Computed values

With hybrid DFT (HSE06), we obtain for rhombohedral germanium monosulfide [R-3] a calculated least direct gap of 1.56 eV and a calculated band gap with spin-orbit coupling of 1.05 eV. As measured, GeS (Pnma) has a smallest direct gap of 1.6 eV (single crystal, room-temperature absorption) and a band gap of 1.59 eV (single crystal, room-temperature absorption).
With hybrid DFT (HSE06), we obtain for trigonal Ag₂HfS₃ [P31m] a calculated least direct gap of 2.26 eV and a calculated band gap with spin-orbit coupling of 1.92 eV.
Calculations on orthorhombic InGa₃As₃P [Pmn2₁] with hybrid DFT (HSE06) yield a calculated least direct gap of 1.37 eV.
Calculations on monoclinic LaCuO₂ [P2₁/m] with r²SCAN+U+rVV10 yield a calculated least direct gap of 1.70 eV.
Calculations on PtSiS [P213] with hybrid DFT (HSE06) yield a calculated least direct gap of 2.23 eV and a calculated band gap with spin-orbit coupling of 1.98 eV.
With hybrid DFT (HSE06), we obtain for Hf2TiO6 [Pbca] a calculated least direct gap of 4.30 eV.
Calculations on tetragonal LiCu₂TaSe₄ [P-42m] with hybrid DFT (HSE06) yield a calculated least direct gap of 2.83 eV.
With hybrid DFT (HSE06), we obtain for monoclinic Ca₂Ge₃O₈ [C2/m] a calculated least direct gap of 5.38 eV.
With hybrid DFT (HSE06), we obtain for monoclinic ordered In₀.₂₅Ga₀.₇₅Te [P2/m] a calculated least direct gap of 1.45 eV and a calculated band gap with spin-orbit coupling of 1.37 eV.
With r²SCANh, we obtain for CuSeO4 [P-1] a calculated least direct gap of 3.29 eV, a density of 4.73 g/cm³ and an energy above competing phases of 29 meV/atom.
With r²SCANh, we obtain for monoclinic Zn₂Ta₂O₇ [C2/c] a calculated least direct gap of 4.50 eV and a density of 7.29 g/cm³.
Calculations on cubic Zn₂Ge₃O₈ [P4₃32] with hybrid DFT (HSE06) yield a calculated least direct gap of 4.63 eV and a calculated band gap with spin-orbit coupling of 4.58 eV.